compound & space group & method & r2SCAN+SOC band gap [eV] & experiment \\
\hline
BiTaW₂O₁₀ & Amm2 & r2SCAN + SOC & 1.24 & - \\
KTaSi₃O₉ & P6̄c2 & r2SCAN + SOC & 4.77 & - \\
Tl₆SI₄ & P4/mnc & r2SCAN + SOC & 1.56 & band gap = 2.04 eV \\
C₁₀H₁₈O₅ & C2 & r2SCAN + SOC & 5.60 & - \\
YBO2Se & Cmc21 & r2SCAN + SOC & 2.72 & band gap = 3.45 eV (optical) \\
Ba₂MgSe₃ & Pnma & r2SCAN + SOC & 2.33 & - \\
Mg₂VNi₃Sb₃ & Cc & r2SCAN + SOC & 0.43 & - \\
Ti₂Sn₃O₁₀ & Cmm2 & r2SCAN + SOC & 2.34 & - \\
YAG (Y3Al5O12) & Ia-3d & r2SCAN + SOC & 5.09 & band gap = 8.0 eV \\
Ac₃CrN₅ & I4/mcm & r2SCAN + SOC & 0.41 & - \\
OsSbAs & Pmn2₁ & r2SCAN + SOC & 0.60 & - \\
Cd(SH)Cl & Pmn2₁ & r2SCAN + SOC & 2.34 & - \\
KHICl & Pm & r2SCAN + SOC & 4.34 & - \\
C₇H₆ClNO₃S & P2₁/c & r2SCAN + SOC & 1.94 & - \\
LiSr3As2H & Pnma & r2SCAN + SOC & 1.80 & - \\
Cu₂HfTe₃ & C2/m & r2SCAN + SOC & 0.11 & - \\